Calculated properties

BEEF-vdW predicts that Mg2 S1 Te1 (No. 156) has a calculated Eg^dir of 1.607 eV.
OFR2 gives RbNiSe2 (I-4m2) a mean density of states in a window of roughly ±0.2 eV centred on EF of 0.709 states/eV per atom and a mean Fermi velocity ⟨vF⟩ of 3.898 10⁵ m/s.
DFT (r2SCAN) predicts that CuTiSn (P63mc) has a mean density of states in a window of roughly ±0.2 eV centred on EF of 0.494 states/eV per atom, an orientationally averaged unscreened plasma frequency of 2.619 eV, a basal-plane Drude plasma energy ħω_p of 1.580 eV, a bare c-axis plasma frequency ωp,c of 3.949 eV, a product of resistivity and electron mean free path, averaged over directions of 23.64 10⁻¹⁶ Ω m² and a (ρλ)_ab of 59.71 10⁻¹⁶ Ω m².
DFT-PBEsol gives Cl6 Ga1 Ge1 Rb1 (No. 149) a volume of 29.9 Å3/atom.
r²SCAN+SOC predicts that Cu1 Pt2 Sc1 (No. 139) has an E_form of -0.90 eV per atom.
MACE-MPA-0+D3(BJ) (machine-learned potential) gives RhPI2 (P3m1) an ω_max(Γ) of the simulation cell of 339.3 cm^-1.
DFT-PBEsol gives N2 Sc3 (No. 164) ((0001) in-plane biaxial strain of +0.5%) a volume of 13.9 Å3/atom.
SCAN gives Bi2O2Se (I4/mmm) a volume of 18.6 Å3/atom. Experiment gives Bi2O2Se (I4/mmm) a volume of 18.49 Å³/atom (diffraction).
BEEF-vdW gives Ba1 O2 (No. 12) a volume of 17.3 Å3/atom. In experiments on Ba1 O2 (I4/mmm), the volume is 16.52 Å³/atom (diffraction).
DFT (r2SCAN) gives Co4 Zn1 (No. 87) a lowest zone-centre optic mode frequency (negative when imaginary) of 189.0 cm^-1.
DFT-PBEsol predicts that Hf1 Ni1 (No. 129) has a mean density of states in a window of roughly ±0.2 eV centred on EF of 1.153 states/eV per atom and a mean Fermi velocity ⟨vF⟩ of 2.009 10⁵ m/s.
PET-OMAD-S+D3(BJ) (machine-learned potential) gives 2H delafossite InCuO2 an average lattice thermal conductivity at room temperature of 13.17 W/m·K, a κ_lat ⊥ c at room temperature of 12.44 W/m·K, a c-axis component of the lattice thermal conductivity tensor at room temperature of 14.63 W/m·K and a direction-averaged lattice contribution to the thermal conductivity at room temperature with every element isotopically pure of 13.29 W/m·K.
hybrid DFT (HSE06) predicts that Al4 As2 P1 Sb1 (No. 160) (uniaxial strain ε = +2% along [0001]) has a calculated Eg of 0.97 eV.
DFT (r2SCAN) predicts that Y3Lu3Ru4In2 (I4/mmm) has a mean density of states in a window of roughly ±0.4 eV centred on EF of 0.470 states/eV per atom, an ω_max(Γ) of the simulation cell of 198.7 cm^-1 and an enthalpy of mixing ΔH_mix from the P4/mmm end members Y3Ru2In and Lu3Ru2In of 6.378 meV per atom.
AM05 predicts that bcc V (uniaxial strain ε = +0.75% along [111]) has a product of resistivity and electron mean free path along the c direction of 3.344 10⁻¹⁶ Ω m², an energy relative to the unstrained structure of 0.202 meV per atom and a σ (uniaxial, tension positive) of 0.741 GPa.
PET-OMAD-S (machine-learned potential) predicts that Cd1 Mg1 O7 V2 (No. 5) has a Debye temperature (elastic) of 366.2 K.
MACE-MPA-0 (machine-learned potential) predicts that LuOs2Si2 (I4/mmm) has a volume of 16.6 Å3/atom.
DFT (LDA) gives H6 Pd1 Sr1 (No. 166) (uniaxial strain ε = -1.5% along [0001]) a direction-averaged optical dielectric constant of 5.675, a mean long-wavelength refractive index of 2.382 and a linear birefringence (e-ray index minus o-ray index) of 0.097.
DFT (r2SCAN) predicts that Ba6 Se8 Zr1 (No. 225) has a static relative permittivity of 12.9.
LAK predicts that Ni1 Ta1 Zn1 (No. 194) has a volume of 14.5 Å3/atom.
WC gives O3 W1 (No. 57) (uniaxial strain ε = -1.5% along [100]) a volume of 13.8 Å3/atom. When unstrained O3 W1 (P21/c) is measured, the volume is 13.24 Å³/atom (diffraction).
rev-vdW-DF2 gives Al1 Ga1 In3 P5 (No. 8) an electron band mass of 0.08 m₀.
PET-OMAD-S (machine-learned potential) predicts that Ir1 Nb1 Ti2 (No. 40) has an E_form of -0.55 eV per atom.
r²SCAN+SOC gives Cd2 I1 Sb1 (No. 122) a volume of 38.1 Å3/atom.
SG4 predicts that Bi2 Nb1 O8 Ta1 (No. 5) has an electron band mass of 1.33 m₀.
PET-OMat-S (machine-learned potential) gives As1 Ga3 P2 (No. 119) (remark: without LO-TO splitting) a top zone-centre optical mode of 352 cm^-1.
DFT-PBEsol predicts that Al1 Cu1 Ru2 (No. 123) has a resistivity ρ at 300 K of 11.7 micro-ohm cm.
MACE-MPA-0 (machine-learned potential) gives Au2 Bi1 Sb1 Sr2 (No. 115) a volume of 30.2 Å3/atom.
WC gives Au1 Ga1 Li1 Y1 (No. 216) a volume of 19.0 Å3/atom.
DFT-PBEsol predicts that Rh3 Y2 Zr1 (No. 164) has a lowest zone-centre optic mode frequency (negative when imaginary) of 79.92 cm^-1, a basal-plane ρe-ph at room temperature of 20.31 micro-ohm cm, a phonon-limited electrical resistivity ρc at room temperature of 22.04 micro-ohm cm, an electron-phonon mass enhancement parameter λ of 0.437 and a mean free path of electrons at room temperature of 6.825 nm.
PET-OMat-S (machine-learned potential) predicts that C1 V3 (No. 63) has a G_Hill of 116.6 GPa, a Young's modulus (Voigt–Reuss–Hill average) of 302.2 GPa, an isotropic Poisson ratio (VRH) of 0.296, a longitudinal acoustic velocity (polycrystalline average) of 8.017 km/s, a polycrystalline transverse sound velocity of 4.311 km/s and a Debye temperature (elastic) of 646.1 K.
DFT (r2SCAN) gives Ca1 Cd2 Cs2 Se4 (No. 12) ((010) in-plane biaxial strain of -3%) a calculated Eg^dir of 1.924 eV.